DFT results

When tetragonal ordered AlAs0.75Sb0.25 (space group P-4m2, No. 115) is calculated with r²SCAN (remark: doubtful), the me* is 0.25 mₑ.

We ran rVV10 on monoclinic C4H12Cl2PtS2 (space group P21/c, No. 14) (under an applied pressure of 0.5 GPa) and found that its me* is 1.20 mₑ.

When triclinic C12H8N2O4 (space group P-1, No. 2) (under an applied pressure of 4 GPa) is calculated with rVV10 (remark: doubtful), the me* is 1.19 mₑ.

In the lab, ZnO (P63mc) shows an electron mass of 0.3 m_e. We ran r²SCAN on zincite (ZnO) and found that its me* is 0.19 mₑ.

We ran rVV10 on AsSeF (space group P21) and found that its me* is 0.55 mₑ.

When monoclinic CaCuAuGeS4 (space group C2, No. 5) is calculated with PBEsol, the me* is 0.30 mₑ.

We ran r²SCAN on cubic Pb2ScTaO6 (space group Fm-3m, No. 225) and found that its me* is 0.29 mₑ.

We ran HSE06 on CsHI2 (space group I4/mcm) and found that its me* is 0.65 mₑ.

When tetragonal SnCl2F (space group I4/mmm, No. 139) (under an applied pressure of 2 GPa) is calculated with PBEsol, the me* is 0.25 mₑ.

When orthorhombic SnBrCl (space group Cmmm, No. 65) is calculated with PBEsol, the me* is 0.28 mₑ.

We ran HSE06 on orthorhombic Na2ZnBr4 (sodium zinc bromide) (space group Cmmm, No. 65) ((001) plane strained biaxially by +2%) and found that its me* is 0.38 mₑ.

We ran r²SCAN on monoclinic Mg2Al2CdS6 (magnesium aluminum cadmium sulfide) (space group C2/m, No. 12) and found that its me* is 0.37 mₑ.

When Mg2SeS (space group P-4m2) (-3% uniaxial strain along [100]) is calculated with GLLB-SC, the me* is 0.29 mₑ.

We ran LDA on monoclinic C20H12F2N4O4 (space group C2/c, No. 15) ((100) plane strained biaxially by +0.5%) and found that its me* is 7.83 mₑ.

When Pb2HfSnO6 (space group Fm-3m) is calculated with r²SCAN, the me* is 0.30 mₑ.

We ran LMBJ on triclinic C28H12F4N4O2S2 (space group P-1, No. 2) (under an applied pressure of 4 GPa) (remark: doubtful) and found that its me* is 1.41 mₑ.

We ran PBEsol on LiBGeS4 (space group I-4) and found that its me* is 1.04 mₑ.

We ran TASK on orthorhombic ordered MgSe0.125Te0.875 (space group Fmm2, No. 42) ((100) plane strained biaxially by +0.75%) (remark: doubtful) and found that its me* is 0.34 mₑ.

When monoclinic ordered Al0.5Ga0.5Te (space group Cm, No. 8) ((001) plane strained biaxially by -3%) is calculated with r2SCAN+D3(BJ) (remark: doubtful), the me* is 0.28 mₑ.

When orthorhombic RbLi2BrCl2 (space group Immm, No. 71) (-1.6% axial strain in the [010] direction) is calculated with HSE06, the me* is 0.40 mₑ.

We ran r²SCAN on tetragonal Sr2TeSe2 (space group I4/mmm, No. 139) and found that its me* is 0.31 mₑ.

When monoclinic C2H6Hg (space group P21/c, No. 14) (+2.25% [001]/[010] shear strain) is calculated with r2SCAN+D3(BJ), the me* is 0.78 mₑ.

We ran rev-vdW-DF2 on Cd3S2Se (space group R3m) and found that its me* is 0.08 mₑ.

We ran r²SCAN on 2H-WSe2 (space group P63/mmc) and found that its me* is 0.51 mₑ.

We ran PBEsol on trigonal Sn2Mg2SSe3 (space group P3m1, No. 156) and found that its me* is 0.43 mₑ.

When orthorhombic ordered GeSe0.5Te0.5 (space group Pmn21, No. 31) is calculated with PBEsol, the me* is 0.32 mₑ.

We ran WC on La2AlLuO6 (space group Pm) (+1% uniaxial strain along [001]) and found that its me* is 0.54 mₑ.

We ran MS-B86bl on tetragonal MgTl2Se4 (magnesium thallium selenide) (space group P-42m, No. 111) and found that its me* is 0.10 mₑ.

We ran r2SCAN+D3(BJ) on triclinic C6F8O4 (space group P-1, No. 2) (remark: doubtful) and found that its me* is 5.17 mₑ.

When h-BN (space group P63/mmc) (-1.5% biaxial strain in the (0001) plane) is calculated with LDA, the me* is 0.48 mₑ.

We ran LDA on Nb2Rh2TlSb (space group I-42d) and found that its me* is 0.25 mₑ.

We ran PBEsol on hexagonal intermetallic BaLiBi (space group P63/mmc, No. 194) and found that its me* is 0.30 mₑ.